DFT-HSE06 predicts that monoclinic calcium hafnium oxide Ca2Hf3O8 (C2/m) has a calculated minimum direct energy gap of 5.98 eV, a mass per unit volume of 6.71 g/cc and an energy relative to the most stable decomposition products of 44 meV per atom.

r2SCAN+rVV10 predicts that monoclinic thallium holmium sulfide Tl3HoS3 (P21/m) has a rigidity modulus of 15 GPa and a Young modulus of 37 GPa.

DFT-r2SCAN predicts that the (31-2) face of monoclinic intermetallic Cr2Rh5 (C2/c) has a surface energy γ of 2.31 J/m2.

DFT-r2SCAN gives the (01-15) surface of Th3AsN3 (R3m) a surface energy γ of 0.95 J/m2.

DFT-HSE06 predicts that rhombohedral zinc gallium chromium selenide Zn2GaCr3Se8 (R-3m) has a calculated minimum direct energy gap of 1.27 eV, a mass per unit volume of 5.53 g/cc and an energy relative to the most stable decomposition products of 36 meV per atom.

DFT-r2SCAN predicts that hexagonal intermetallic Hf6CoGa2 (P-62m) has an incompressibility of 127 GPa.

DFT-r2SCAN gives cubic intermetallic MgPtBi (F-43m) a net magnetic moment μ of 0.00 μB/atom.

derived from the RPA on the spins' coupling (on r2SCAN+U's orbitals) gives monoclinic titanium vanadium oxide TiV3O9 (Cc) (remark: too small to rank the orders) a RPA stabilisation of the most favourable antiparallel state with respect to the ferromagnet of 0.7 meV per magnetic atom.

DFT-r2SCAN gives hexagonal intermetallic YGa2 (P6/mmm) a net magnetic moment μ of 0.00 μB/atom.

DFT-r2SCAN predicts that Ge2TeSe (R-3m) has a mass per unit volume of 5.99 g/cc, an energy relative to the most stable decomposition products of 97 meV per atom and a cohesive energy of 3.19 eV atom⁻¹.

DFT-r2SCAN gives trigonal intermetallic Ti2Mn4Al3 (P-3m1) a maximum local moment m_max of 3.11 μB, a magnetization of 0.00 T and a magnitude of the spin polarization at the Fermi level of 0.00 %.

r2SCAN+rVV10 predicts that tetragonal Al2SiTe (P-4m2) has an E_form of -0.17 eV atom⁻¹.

r2SCAN+rVV10 predicts that orthorhombic diamminemagnesium chloride (Imma) has an E_form of -0.97 eV atom⁻¹. Measurements on Mg(NH3)2Cl2 (Cmmm) find a formation enthalpy of -895.3 kJ/mol (single crystal).

DFT-r2SCAN gives the (211) surface of CaPt4Ge2 (P42/mnm) a surface energy γ of 1.14 J/m2.

DFT-r2SCAN gives the (112) face of chalcopyrite-type CuPN2 (remark: may be polar) a surface energy γ of 1.63 J/m2.

r2SCAN+rVV10 gives hexagonal Ba3As2P (P-62m) an atomic volume of 34.7 Å³ per atom.

DFT-r2SCAN gives the (10-14) face of rhombohedral intermetallic Ca3YNi8 (R3m) a surface energy γ of 1.34 J/m2.

DFT-r2SCAN predicts that trigonal bismuth sesquioxide (P-3m1) has an atomic volume of 15.3 Å³ per atom. As measured, Bi2O3 (P-421c) has a volume of 16.91 Å³/atom (diffraction).

r2SCAN with the coupling to phonons predicts that Ru3Pt (P-6m2) has a linear specific heat coefficient at the r2SCAN level of 10.21 mJ/(mol K²).

DFT-HSE06 predicts that tetragonal gadolinium oxide chloride (P4/nmm) has a bulk modulus K at the HSE06 level of 76 GPa, a shear modulus (HSE06) of 36 GPa and a HSE06 Young's modulus of 94 GPa.

DFT-r2SCAN predicts that the (110) face of tetragonal intermetallic Y3Cu2 (P4/mbm) has a WF of 3.18 eV.

DFT-r2SCAN predicts that the (100) face of monoclinic Ti4CO5 (C2/m) has a surface energy γ of 0.82 J/m2.

DFT-r2SCAN predicts that Zn4BeS5 (I-4m2) has an incompressibility of 82 GPa.

DFT-r2SCAN predicts that the (100) face of orthorhombic lanthanum magnesium oxide La2MgO4 (Cmce) (a different cut) (remark: may be polar) has a surface energy γ of 2.37 J/m2.

DFT-r2SCAN predicts that the (210) surface of Ba2HgS3 (Pnma) has a surface energy γ of 0.42 J/m2.

PBEsol+DMFT at 600 K with a fixed double counting predicts that eta-Cr3Nb3C has a spectral weight on magnetic ions normalised to the total at the poorer edge of the DMFT energy gap, assigned 0 if there is no gap or a broad band sets it of 0.00 %.

DFT-HSE06 gives orthorhombic Ca2PF (Pmmn) a calculated energy gap of 1.89 eV.

DFT-r2SCAN gives Th5PSe4 (I4/m) a calculated energy gap of 0.00 eV.

r2SCAN+rVV10 gives tetragonal magnesium aluminum selenide MgAl2Se4 (I-4) a mass per unit volume of 3.72 g/cc, an energy relative to the most stable decomposition products of -20 meV per atom and a cohesive energy of 4.02 eV atom⁻¹.

DFT-r2SCAN predicts that the (101) face of triclinic copper(II) metavanadate (P-1) has a surface energy γ of 0.44 J/m2.

r2SCAN+DMFT at 600 K with a fixed double counting, paramagnetic predicts that C15 Co2Ta has a DMFT gap in the paramagnetic phase of 0.0 eV, a DFT+DMFT mass enhancement factor of 1.32, a DMFT Sommerfeld coefficient per mole of formula units of 16.5 mJ/(mol K²), a largest equal-time local moment along one axis in DMFT of 1.45 μB and a largest persistent on-site moment along one axis in the paramagnetic DMFT solution of 0.20 μB.

r2SCAN+U predicts that triclinic Nb2Ti3Ni3Li4O16 (P1) has an atomic volume of 10.8 Å³ per atom.